Computed values

formula  space group  system  lab value  method  result
AgCrTiS$_{4}$  P2/m  -  -  DFT (r2SCAN)  lattice constant a 5.982 Å; lattice constant b 3.485 Å; lattice constant c 12.71 Å
ringwoodite (dimagnesium silicate)  -  Cd dopant on a Si site, 25% Cd  -  DFT (r2SCAN)  lattice constant a 8.258 Å; mean distance from the doped site to its 4 nearest neighbours 2.123 Å; change in volume per atom 7.470 %
ZrCu$_{2}$Ga  P6$_{3}$/mmc  -  -  DFT (r2SCAN)  lattice constant a 4.169 Å; lattice constant c 8.037 Å; density 7.909 g/cm³; mean distance to the nearest neighbour 2.567 Å; shortest distance between two atoms 2.514 Å
TaVB$_{3}$  Cmcm  -  -  DFT (r2SCAN)  lattice constant a 3.192 Å; lattice constant b 18.71 Å; lattice constant c 3.047 Å
RuNi5  Amm2  -  -  DFT (r2SCAN)  lattice constant a 4.094 Å; lattice constant b 2.514 Å; lattice constant c 13.04 Å; density 9.761 g/cm³; mean distance to the nearest neighbour 2.467 Å; mean distance from Ni to its 12 nearest neighbours 2.506 Å
hexalithium uranate  R$\bar{3}$m  Na dopant on a Li site, 8.33% Na  -  hybrid DFT (HSE06)  lattice constant a 8.469 Å; lattice constant c 7.442 Å; mean distance from the doped site to its 4 nearest neighbours 2.147 Å; change in volume per atom 3.454 %
PtPdSi  Pm  -  -  DFT (r2SCAN)  lattice constant a 6.339 Å; lattice constant b 3.580 Å; lattice constant c 6.428 Å
potassium iodate  R3  -  -  DFT (r2SCAN)  lattice constant a 12.59 Å; lattice constant c 7.796 Å
Hf$_{2}$ZrTi$_{5}$N$_{8}$  R3m  C dopant on a N site (site 2 of 8), 12.5% C  -  DFT (r2SCAN)  lattice constant a 3.091 Å; lattice constant c 60.56 Å; mean distance from the doped site to its 6 nearest neighbours 2.153 Å; change in volume per atom 0.792 %
U2PN2  I4/mmm  -  -  DFT-PBEsol  lattice constant a 3.693 Å; lattice constant c 10.98 Å; density 11.87 g/cm³; mean distance to the nearest neighbour 2.378 Å; mean distance from P to its 22 nearest neighbours 3.334 Å
Ag2InSe2S  Cc  Cd substituting for In, 1 in 6  -  DFT (r2SCAN)  lattice constant a 7.232 Å; lattice constant b 12.63 Å; lattice constant c 7.185 Å; mean distance from the doped site to its 4 nearest neighbours 2.613 Å; change in volume per atom -0.292 %
SrAgCrSe$_{3}$  P2$_{1}$/m  -  -  DFT (r2SCAN)  lattice constant a 7.665 Å; lattice constant b 3.991 Å; lattice constant c 9.319 Å
Pt$_{2}$AgSe$_{4}$  P2/m  P dopant on a Se site (next to 1 Ag and 3 Pt), 1 in 16  -  DFT (r2SCAN)  lattice constant a 6.548 Å; lattice constant b 7.489 Å; lattice constant c 7.167 Å; mean distance from the doped site to its 4 nearest neighbours 2.375 Å; change in volume per atom -0.843 %
TiN$_{3}$Cl$_{3}$  P$\bar{1}$  Te dopant on a Cl site (site 2 of 3), 1 in 12  -  r²SCAN+D3(BJ)  lattice constant a 5.825 Å; lattice constant b 6.617 Å; lattice constant c 7.755 Å; mean distance from the doped site to its nearest neighbour 2.615 Å; change in volume per atom 4.315 %
LaHBr$_{2}$  P6$_{3}$/mmc  -  -  r²SCAN+D3(BJ)  lattice constant a 4.094 Å; lattice constant c 14.00 Å
ZnCr2Te4  Fd-3m  -  -  DFT (r2SCAN)  lattice constant a 11.41 Å
SiTe2  -  Sn substituting for Si in a sheet, 1 in 8  -  DFT (r2SCAN)  lattice constant a 6.909 Å; lattice constant b 8.896 Å; height between the outermost atoms 3.935 Å; mean distance from the doped site to its 4 nearest neighbours 2.766 Å; change in area per atom 1.324 %
HfTiF6  Fm-3m  Cl substituting for F, 1 in 24  -  DFT (r2SCAN)  lattice constant a 8.122 Å; mean distance from the doped site to its 2 nearest neighbours 2.470 Å; change in volume per atom -2.185 %
Sc$_{2}$ZrIr$_{9}$  P4/mmm  -  -  DFT (r2SCAN)  lattice constant a 3.933 Å; lattice constant c 11.78 Å
ScPtPdNi  Pmmm  -  -  DFT (r2SCAN)  lattice constant a 3.776 Å; lattice constant b 3.938 Å; lattice constant c 3.954 Å
VCr$_{4}$Ir$_{5}$  P4/mmm  -  -  DFT (r2SCAN)  lattice constant a 2.671 Å; lattice constant c 18.30 Å
Ga$_{7}$N$_{3}$As$_{4}$  R3  P dopant on a N site, 1 in 6  -  DFT (r2SCAN)  lattice constant a 9.735 Å; lattice constant c 9.051 Å; mean distance from the doped site to its 4 nearest neighbours 2.334 Å; change in volume per atom 4.256 %
NaCdSbS$_{3}$  C2/c  -  a = 8.133, b = 8.13, c = 17.26 Å (crystal structure refinement, on the paper's own axes)  DFT (r2SCAN)  lattice constant a 8.235 Å; lattice constant b 8.281 Å; lattice constant c 17.08 Å
Au$_{6}$In  P4/mmm  -  -  DFT (r2SCAN)  lattice constant a 4.074 Å; lattice constant c 8.164 Å